Computed values

At the r²SCAN+D4 level, moly disilicide (MoSi₂) in P6₃/mmc, No. 194 shows an enthalpy of formation of -0.17 eV atom⁻¹. Measurements on MoSi2 (tetragonal, I4/mmm) find a formation enthalpy of -131.8 kJ/mol (298 K).
According to r²SCAN+rVV10, PoTe in Fm-3m has an ωp (E ∥ a) of 11.28 eV, a Drude plasma frequency for E ∥ b of 11.28 eV, a plasma energy along the c direction of 11.28 eV and a maximum directional plasma frequency ωp,max of 11.28 eV.
At the Boltzmann equation in r²SCAN+D4 level, GeSiAs₂ in R3m, No. 160 (temperature: 300) shows an orientation-averaged phonon thermal conductivity at room temperature from r²SCAN Boltzmann transport calculations of 39.10 W/m·K, a lowest directional κL at room temperature (r2SCAN+vdW) of 2.87 W/m·K, a max/min LTC anisotropy at room temperature (DFT-r2SCAN + BTE) of 19.95, an average frequency-normalised phonon broadening at room temperature from r2SCAN including dispersion interactions of 0.3 % and a proportion of κL due to wave-like phonon tunnelling at room temperature (Boltzmann equation, r2SCAN) of 0.06 %.
According to r²SCAN+rVV10, ScTe in P-6m2 has a V/N of 25.3 Å3/atom. Experimentally, ScTe (P63/mmc) has a volume of 24.71 Å³/atom (293 K, diffraction).
At the r2SCAN level, SrCuBS₄ in I4/mcm, No. 140 shows an incompressibility of 41 GPa.
According to r²SCAN+rVV10, Ti(SeO₃)₂ in P2₁/c, No. 14 has a V/N of 14.1 Å3/atom. As measured, it has a volume of 13.75 Å³/atom (diffraction).
At the r2SCAN level, Cr₃CN₂ in P6̄2m, No. 189 shows a largest atomic magnetic moment of 0.48 μ_B, a magnetization of 0.31 T, a Fermi-level spin polarization magnitude of 30 % and an energy of the lowest non-ferromagnetic order relative to the ferromagnetic state of 5.8 meV per magnetic atom.
According to r²SCAN+rVV10, RaCdSiS4 in Ama2 (remark: without LO-TO splitting) has a maximum zone-center phonon frequency (no LO-TO splitting) of 539 cm⁻¹.
At the an optimally tuned hybrid with spin-orbit coupling level, Rb2ZrAs2 in Ibam shows a computed band gap of 1.57 eV.
At the r2SCAN level, PaAu₂Sn in P6₃/mmc, No. 194 shows an incompressibility of 114 GPa.
According to r2SCAN, La₂AcPo₃ in Immm, No. 71 has an enthalpy of formation of -1.46 eV atom⁻¹.
At the r²SCAN+D4 level, SiTeO₄ in P2₁/m, No. 11 shows a net magnetization of 0.00 μ_B/atom.
According to r2SCAN, the (110) surface plane of CsCuGeTe₃ in P4cc, No. 103 (remark: perhaps lowered by a distortion) has a surface energy of 0.16 J m-2.
At the r²SCAN+U level, the (101̄0) surface plane of 2H-barium nickel trioxide in P6₃/mmc, No. 194 (non-spin-polarized) shows an ionization potential (IP) of 4.19 eV.
According to r2SCAN, the (001) surface plane of PrOs₂Si₂ in I4/mmm, No. 139 has a surface energy of 1.54 J m-2.
According to r2SCAN, Ti₅ZnB₄N in Pmmm, No. 47 has a mass density of 5.13 g cm⁻³, an energy above the convex hull of competing phases of 20 meV per atom, a cohesive energy Ec of 6.00 eV atom⁻¹ and a total density of states (TDOS) at EF of 0.33 per eV per atom.
At the r2SCAN level, chalcopyrite-type BeSiP₂ (carriers: holes, per-atom: 0.1) shows a r2SCAN Tc for p-type doping of 0.1 holes per atom of 3.2 K, an anisotropic Tc at a doping of 0.1 holes per atom (r2SCAN) of 3.1 K, a λ (r2SCAN, 0.1 holes/atom) of 0.47 and a logarithmic average phonon frequency ω_log at 0.1 holes per atom in r2SCAN of 34.2 meV.
According to r2SCAN, CoBO₃ in R3̄c, No. 167 (temperature: 300) has a highest principal lattice thermal conductivity (LTC) at room temperature from an r2SCAN phonon BTE calculation of 70.51 W/m·K, a direction-averaged phonon thermal conductivity of the isotopically pure crystal at room temperature from the Boltzmann transport equation with r2SCAN of 69.10 W/m·K, a four-phonon scattering fraction for heat-carrying modes at room temperature from the Boltzmann transport equation with r2SCAN of 2.0 %, a mean free path above which phonons carry half of the heat at room temperature (Boltzmann transport, r²SCAN) of 127.9 nm, a κ_lat along the a axis at room temperature from the phonon Boltzmann equation in r2SCAN of 70.51 W/m·K and a κL along b at room temperature (r2SCAN, phonon BTE) of 70.51 W/m·K.
At the r²SCAN+rVV10 level, Sr₂RuC₁₈H₁₈Cl₆ in P3̄, No. 147 shows a mass density of 2.36 g cm⁻³, an energy above the convex hull of competing phases of 84 meV per atom and a cohesive energy Ec of 4.91 eV atom⁻¹.
At the r²SCAN+rVV10 level, K₆Na₂LiSb₃Se₆S₆ in Fmm2, No. 42 shows a modulus of elasticity in shear of 9.4 GPa and an elastic modulus of 24.7 GPa.
According to HSE06, on the structure from r²SCAN, KNb(BO3)2 in R-3 has an electronic contribution to the relative permittivity at the HSE06 level of 3.23.
At the r2SCAN level, 2H delafossite CuCoO₂ shows a modulus of elasticity in shear of 78 GPa and an elastic modulus of 207 GPa.
According to r2SCAN, FeTi₄W₂Si₄N₁₃ in P2₁/m, No. 11 has a largest atomic magnetic moment of 3.31 μ_B, a magnetization of 0.00 T, a Fermi-level spin polarization magnitude of 0.00 % and an energy of the lowest non-ferromagnetic order relative to the ferromagnetic state of -24 meV per magnetic atom.
According to r²SCAN+rVV10, from the optical spectrum, Tm₃S₄ in Pmmm, No. 47 has a ħω_p (Drude) of 3.60 eV.
At the r2SCAN level, the (11-26) surface of La4Hf3O12 in R-3 shows a surface energy of 1.28 J m-2.
According to r²SCAN+D4, AgTe2 in P-3m1 has a maximum directional plasma frequency ωp,max of 7.77 eV, an electron mean free path–resistivity product λρ_0 of 11.1 10⁻¹⁶ Ω m², a ρλ along the best axis of 9.3 10⁻¹⁶ Ω m² and a (ρλ)_max (worst axis) of 12.3 10⁻¹⁶ Ω m².
According to r2SCAN, CaMg₃Cu₂₀CdZn₁₅ in R3m, No. 160 (wavelength: 633, thickness: 10) has a minimum ħω_p over polarizations of 5.42 eV, a second-highest principal plasma energy divided by the highest of 1, a power reflection coefficient at 633 nm of 74 %, a LSPR quality factor −ε′/ε″ (λ = 633 nm) of 1.54, a CIELAB L* of 81 and a colour coordinate a* of 9.
According to r²SCAN, for the best-conducting or the mean polarisation, YHfN2 in Fd-3m has a lowest plasmon energy ħω_p (highest-conductivity or averaged polarization) of 2.53 eV.
According to r2SCAN, the (111) surface of GaTaO4 in Pnc2 has a surface energy of 1.36 J m-2.
At the r2SCAN level, the (100) surface plane of MgIn in Fd3̄m, No. 227 shows a surface energy of 0.67 J m-2.
According to r²SCAN+U, with HSE06's ε∞, La2Gd2Cu2TiO10 in P21/c has a max. Gamma-point phonon frequency (incl. LO/TO splitting) of 756 cm⁻¹ and a maximum refractive index n over all polarization directions of 2.26.
According to r2SCAN, the (001) surface plane of Hf₂Ta₆MoSn₃ in Cccm, No. 66 has a surface energy of 1.89 J m-2.